Computed values

formula	symmetry	case	functional	remark	result	measured
double perovskite Ba2ZnMoO6	-	(001)-plane biaxial strain: -1.5%	MACE-MPA-0 (machine-learned potential)	-	energy relative to the unstrained cell 2.476 meV/atom; mean in-plane stress, positive in tension -2.021 GPa	-
InGaAlSb3	P3m1	-	r²SCAN+D3(BJ)	-	bulk modulus 51 GPa	-
MnCo	P-6m2	ε_[0001] = +1.5%, uniaxial	MEAM (force field)	-	volume 11.6 Å³/atom	-
indium(II) sulfide	-	sheet	HSE06@PBE	-	ionization energy 6.87 eV	-
molybdic anhydride	-	sheet, strained -1.2% along both in-plane axes	revTPSS	-	ionization energy 8.46 eV	-
Fe7Ge4	P-6m2	-	LDA	doubtful: it includes the strain energy of another functional's geometry	formation energy -0.11 eV/atom	-
Ga2AlAs2Sb	Imm2	-0.75% uniaxial strain along [100]	PBEsol	-	lowest optical phonon at the zone centre (negative if imaginary) 58.23 cm⁻¹	-
B2 YAg	-	-	r2SCAN	-	elastic constant C44 34.26 GPa; Poisson's ratio (Hill average) 0.312; longitudinal speed of sound in a polycrystal 4.064 km/s; transverse speed of sound in a polycrystal 2.124 km/s; elastic Debye temperature 245.8 K	C44 = 37.2 GPa (300 K, experiment quoted from Morris et al. 2004)
1T-SnSSe	-	(0001) plane strained biaxially by +2.4%, remaining dimensions unchanged	PBE+D3(BJ)	-	mean distance to the nearest neighbour 2.672 Å; shortest distance from Sn to its first shell of neighbours 2.645 Å; longest distance from Sn to its first shell of neighbours 2.725 Å	-
Ti2W2CN	I-4m2	-	PBEsol	-	formation energy -0.61 eV/atom	-
TaMoCo3Ni3	Pm	(001)-plane biaxial strain: -2.25%	r2SCAN	doubtful	density of states within about 0.2 eV of the Fermi level 0.627 states/eV per atom	-
CoNi4Si10	I4/m	-	LDA	-	bulk modulus 173 GPa	-
ordered Sn0.5Ge0.5Te	Pmn21	under an applied pressure of 3 GPa	rev-vdW-DF2	-	longest distance from Ge to its first shell of neighbours 2.811 Å; change in volume -8.355 %	-
β-NaFeO2-type zinc germanium dinitride	-	ε_[010] = +3%, uniaxial	HSE06@PBE	-	calculated smallest direct gap 2.850 eV	unstrained ZnGeN2 (orthorhombic, Pna21): band gap = 3.3 eV
sodium manganese(III) oxide	P-1	(001)-plane biaxial strain: -3%	PBE	-	largest spin moment on one atom 3.395 μB	unstrained NaMnO2 (P-1): ordered moment = 2.92 μB (for Mn, neutron powder diffraction)
TiO2	P42/mnm	on the lattice of GeO2	PBE0	-	calculated smallest direct gap 4.401 eV	unstrained TiO2 (rutile, P42/mnm): smallest direct gap = 3.2 eV